DFT results

formula & symmetry & case & theory & volume [Å³ per atom] & expt. \\
\hline
Mn3In2Cl8 & C2/m & - & r2SCAN+U+rVV10 & 27.3 & - \\
FeTiSbO$_{6}$ & P4$_{2}$nm & - & r2SCAN+U & 10.9 & - \\
LaMnSi$_{2}$ & Cmcm & - & r2SCAN meta-GGA & 19.6 & volume = 18.86 Å³/atom (293 K, diffraction) \\
BiGeTe$_{3}$ & R$\bar{3}$ & - & r2SCAN+rVV10 & 34.1 & - \\
Ni$_{3}$Te$_{2}$ & P2$_{1}$/m & - & r2SCAN+rVV10 & 17.0 & volume = 17.41 Å³/atom (diffraction) \\
Y$_{5}$Tl$_{3}$ & P6$_{3}$/mcm & - & r2SCAN+rVV10 & 28.9 & - \\
CsNaTe & P4/nmm & - & HSEsol & 39.1 & - \\
YMg16In7P8N32 & Cm & - & r2SCANh & 11.9 & - \\
Ag16Cu8P8TeS31 & P1 & - & r2SCANh & 20.2 & - \\
HfPt$_{2}$Zn$_{4}$ & I4/mmm & - & r2SCAN meta-GGA & 15.3 & - \\
Ca5Ge2N6 & C2/c & - & r2SCAN+rVV10 & 14.9 & - \\
CuNb$_{10}$N$_{12}$ & P$\bar{3}$1m & - & r2SCAN meta-GGA & 10.8 & - \\
Pt$_{3}$Al & Pm$\bar{3}$m & spin-restricted & r2SCAN meta-GGA & 14.7 & - \\
Au3Sb & Pmmn & - & r2SCAN meta-GGA & 21.1 & - \\
CuIn31P32 & P-43m & - & r2SCAN+rVV10 & 25.2 & - \\
Mg$_{14}$CdAl & P$\bar{6}$m2 & - & r2SCAN meta-GGA & 21.8 & - \\